First-principles data

compound, space group, system, experiment, functional, remark, calculated electronic band gap [eV]
rhombohedral Al2CNOY, R-3m, -, -, GW (G₀W₀@r2SCAN), -, 1.09
orthorhombic MoPtTaZn, Pmmm, -, -, HSE06, -, 0.00
Rb2CaZnF6, Fm-3m, on the lattice of Rb2CaCdF6, -, HSE06, -, 7.57
rhombohedral BrH3O, R3m, -, -, DD-RSH-CAM, -, 7.81
orthorhombic In6PSb5, C222, P = 1.5 GPa, -, r2SCANh, -, 0.69
rhombohedral NaRhSe2, R3m, -, -, HSE06, -, 1.47
monoclinic In4NP3, Cm, -, -, SOGGA, -, 0.00
SrPtAs, P-6m2, -, "SrPtAs (P63/mmc): band gap 0 eV (a metal, no gap)", HSE06, -, 0.00
Ta3Au, P4/mmm, -, "Ta3Au (A15, Pm-3n): band gap 0 eV (a metal, no gap)", HSE06, -, 0.00
tetragonal Ag2GaInSe4, I-42m, -, "AgGa0.5In0.5Se2 (alloy, I-42d): band gap 1.4 eV (optical transmission edge)", rMS-RPBEl, doubtful: the gap is so narrow that the bands may be crossed or inverted, 0.02
rhombohedral CdMgO4Zn2, R3m, -, -, PBEsol, -, 0.36
trigonal Al2As3In2N, P3m1, -, -, HSE06, -, 0.00
tetragonal Ni2Si2V, I4/mmm, -, -, HSE12s, -, 0.00
orthorhombic rhodium aluminide, Cmme, -, -, r2SCAN, -, 0.00
trigonal F6KLiPd, P312, -, -, PBEsol, -, 2.31
tetragonal CaCl4CsRb, I4mm, -2.4% equibiaxial strain in (001), -, r2SCANh+SOC, -, 6.45
rhombohedral Al2As4Ga5Sb3, R3m, -1.5% equibiaxial strain in (10-10), -, HSE06, -, 0.27
YAlCO, P63mc, -, -, HSE06, -, 2.23
trigonal HgS5SeZn5, P3m1, -, -, PBEsol, -, 0.79
Ta2RuNiSn2, I-42d, -, -, B1WC, -, 0.92
rhombohedral InNSc2, R-3m, -, -, HISS, -, 0.00
tetragonal La4O8Pt3, I4/mmm, lattice parameters set to La4Ni3O8 values, -, PBEsol, -, 0.00
Rb2SBr6, Fm-3m, -, -, WC, -, 1.54
cubic CsNaO6Ta2, Fm-3m, -, -, r2SCAN, -, 2.50
trigonal S3Se3Ti2V, P3m1, -, -, HISS, -, 0.00
MoCo2, Cmcm, at 15 GPa, -, HISS+SOC, -, 0.00
orthorhombic silicon mononitride, Pnnm, -, -, RS-DDH, -, 3.09
cubic Cl6InNaRb2, Fm-3m, -, -, HSEsol, -, 4.47
rhombohedral Al2In3P3Sb2, R3m, -, -, HSE06, -, 0.19
trigonal Al2GaN4Sc, P3m1, "uniaxial ε_[0001] = +1%, ε⊥ = 0", -, r2SCAN0, -, 5.00
SrCuAlSi2, I-4m2, -, -, HSE12s, -, 0.00
trigonal LiRhTe2, P-3m1, -, -, PBEsol, -, 0.00